Computed values

Formula & Space group & System & Functional & Remark & Result & experiment \\
\hline
Sc$_2$PbS$_4$ & Cmcm & - & r²SCAN & - & calculated VBM–CBM gap 1.15 eV & - \\
M-type TaYO$_4$ & - & - & r²SCAN & - & shear modulus G 77 GPa; modulus of elasticity 200 GPa & TaYO4 (P2/c): Young's modulus 182 GPa (film, nanoindentation) \\
KWO3 & P63/mmc & neutral O vacancy, O-rich & r²SCAN & - & defect formation enthalpy ΔH$_f$ 5.20 eV & - \\
Ca$_3$B$_2$N$_4$ & R$\bar{3}$m & - & r²SCAN & - & volumetric mass density 2.52 g cm⁻³; formation energy ΔE$_{cp}$ relative to the most competing phases 9 meV/atom; cohesive energy E$_c$ 5.55 eV per atom & Ca3B2N4 (β, cubic, Im-3m): density 2.511 g/cm³ (calculated from X-ray cell) \\
wolframite WNiO$_4$ & - & - & r²SCAN+U & - & E$_{form}$ -1.94 eV per atom & formation enthalpy -1127 kJ/mol \\
InMgPTe & Pmn2$_1$ & - & HSE06 & - & calculated VBM–CBM gap 1.89 eV & - \\
PdCd$_7$Ag$_{16}$Si$_8$Se$_{24}$S$_8$ & Cm & - & r²SCANh & - & total magnetic moment per atom 0.00 Bohr magnetons per atom & - \\
Ta3W8N18 & Amm2 & (320) surface & r²SCAN & - & surface energy σ 2.39 J/m^2 & - \\
Mg$_2$Sr$_6$Sb$_2$Te$_5$ & P$\bar{3}$m1 & (01$\bar{1}$4) face & r²SCAN+rVV10 & perhaps lowered by a distortion & surface energy σ 0.70 J/m^2 & - \\
YAgF4 & P3 & (2-1-11) surface & r²SCAN & - & surface energy σ 0.64 J/m^2 & - \\
Sn$_{16}$Cd$_7$Mg$_8$GeP$_{32}$ & P$\bar{4}$ & - & HSEsol & - & E$_{form}$ -0.23 eV per atom & - \\
Zr$_2$ZnLi$_2$N$_4$ & Pm & - & HSE06 & - & V/N 11.0 Å3/atom & - \\